DFT results

a bcc iron(1 1 1) slab (9.8 Å thick) was studied in PW91, where its calculated energy gap equals 0.00 eV. Experiment gives bulk Fe (Im-3m) a band gap of 0 eV (a metal, no gap).
Within GGA-PBEsol, the (100) surface of HgMg4Te5 [I-4] (10.2 Å film) is found to have a calculated energy gap of 1.54 eV.